Calculations on Sn2SiGe3 (space group P3m1) with HSE06 yield a volume of 26.3 Å³/atom.

With vdW-DF3-opt1, we obtain for LaCaCu2Ga2 (space group P-3m1) a theoretical band gap of 0.00 eV.

Calculations on ordered Mg0.75Zn0.25S (space group R-3m) with r²SCAN+D3(BJ) yield a formation energy of -1.51 eV/atom.

In the lab, Si0.5Ge0.5 (diamond-type random alloy, Fd-3m) shows a highest zone-centre phonon of 490 cm⁻¹ (film, 300 K, Raman scattering). Calculations on zinc-blende Si0.5Ge0.5 (space group F-43m) with PBEsol (remark: without LO-TO splitting) yield a highest zone-center phonon frequency of 406 cm-1.

With GFN1-xTB (tight binding), we obtain for 3R-WS2 (space group R3m) (-0.8% uniaxial strain along [1-100]) (remark: doubtful: it relaxed to a cell whose proportions differ from the given one's by over 8%) an energy relative to the unstrained cell of 0.674 meV/atom and a uniaxial stress, positive in tension of -1.614 GPa.

With r²SCAN, we obtain for BaCu2GeS3Se (space group P1) (under biaxial strain of +1% in the (100) plane) a longest distance from S to its first shell of neighbours of 2.502 Å and a strain normal to the (100) plane of -0.813 %.

Calculations on tetragonal Pt2Si (uniaxially strained by +1% along [001]) with r²SCAN (remark: without LO-TO splitting) yield a highest zone-center phonon frequency of 330 cm-1.

Experiment gives unstrained BaO (rocksalt, Fm-3m) a band gap of 4.0 eV. With AM05, we obtain for B8 BaO (under biaxial strain of +1% in the (10-10) plane) a theoretical band gap of 2.38 eV.

Calculations on OsHBr6 (space group C2/m) (at 2 GPa) with r²SCAN yield a net magnetic moment of 0.00 μB/atom.

With r²SCAN, we obtain for La3Sb2Se (space group P-3m1) a resistivity from phonons at 300 K (in the basal plane) of 31.88 μΩ cm, a resistivity from phonons at 300 K (along c) of 41.45 μΩ cm, an electron-phonon coupling constant λ of 0.240 and an electrons' mean free path at 300 K of 8.941 nm.

With LDA, we obtain for MnIn (space group P6/mmm) a density of states within about 0.2 eV of the Fermi level of 1.007 states/eV per atom, a largest spin moment on one atom of 0.000 μB and a spin polarisation near the Fermi level of -61.73 %.

With PBEsol, we obtain for W4NiGaC2 (space group P-6m2) a bulk modulus of 251 GPa.

Calculations on Ni2SnSb (space group P-6m2) with HSE06 yield an elastic Debye temperature of 314.3 K.

Calculations on Mg2AsN3 (space group Cmc21) with LDA yield a mean electron effective mass of 0.29 m_e.

Experimentally, NiSnF6 (R-3) at ambient pressure has a volume of 13.18 Å³/atom (diffraction). With PBEsol+U, we obtain for NiSnF6 (space group R-3) (under an applied pressure of 2.5 GPa) a volume of 12.0 Å³/atom.

With r²SCAN-L, we obtain for HfSnGe2O8 (space group C2/m) a mean electron effective mass of 0.30 m_e.

Calculations on ScInS3 (space group P21/m) (+1.5% uniaxial deformation along [010], cell otherwise fixed) with r²SCAN+D3(BJ) (remark: without LO-TO splitting) yield a highest zone-center phonon frequency of 382 cm-1.

With HSE06, we obtain for GaAl3BP5 (space group R3m) (under biaxial strain of -2% in the (0001) plane) a theoretical smallest direct gap of 1.881 eV.

With BLYP+SOC, we obtain for Fe2PtPd (space group P4/mmm) (+2.4% biaxial strain in the (001) plane, other dimensions held) a density of states within about 0.2 eV of the Fermi level of 0.799 states/eV per atom, a largest spin moment on one atom of 2.947 μB and a largest orbital moment on one atom, in size of 0.106 μB.

With PBEsol, we obtain for ZrTiGe2O8 (space group Immm) a lowest optical phonon at the zone centre (negative if imaginary) of 61.73 cm⁻¹.

Calculations on InGa2Sb2As (space group Imm2) with PBEsol (remark: without LO-TO splitting) yield a highest zone-center phonon frequency of 248 cm-1.

Calculations on Zr3TaSi4 (space group Pm) with PBEsol (remark: without LO-TO splitting) yield a highest zone-center phonon frequency of 421 cm-1.

With HSE06, we obtain for In6BiSb2Te2Se (space group C2/m) a volume of 28.4 Å³/atom.

Calculations on InAl3P3Sb (space group Pmm2) ((001) plane strained biaxially by +3%, remaining dimensions unchanged) with PET-OMAD-S (machine-learned potential) yield a lowest optical phonon at the zone centre (negative if imaginary) of 63.25 cm⁻¹.

With PBEsol+U, we obtain for Zn2InNO2 (space group Cmc21) a volume of 12.2 Å³/atom.

With HSE06, we obtain for Mg3SnO (space group Pm-3m) a volume of 16.4 Å³/atom.

Calculations on Ca3AlN (space group Pm-3m) with LDA yield a formation energy of -0.66 eV/atom.

Calculations on wurtzite BeO (space group P63mc) (-2% biaxial strain in the (10-10) plane) with LDA yield an energy relative to the unstrained cell of 8.984 meV/atom and a mean in-plane stress, positive in tension of -11.09 GPa.

With HSE06+BSE, we obtain for orthorhombic SiS2 (space group Ibam) (uniaxially strained by -1.5% along [100]) a binding energy of the lowest direct exciton of 1.143 eV and a refractive index at 589 nm with excitons of 2.200.

Calculations on Ba2LiCu (space group P4/mmm) with MS1 yield a formation energy of 0.05 eV/atom.

Calculations on stranskiite (CuZn2As2O8) with HSE06 yield a largest spin moment on one atom of 0.747 μB.

Calculations on CaAg4Sb2 (space group R-3m) with HSE06 yield a density of states within about 0.2 eV of the Fermi level of 0.102 states/eV per atom, a shear modulus (Hill average) of 17.83 GPa, a Young's modulus (Hill average) of 48.30 GPa, an elastic constant C11 of 112.5 GPa, an elastic constant C12 of 51.49 GPa and an elastic constant C13 of 27.32 GPa.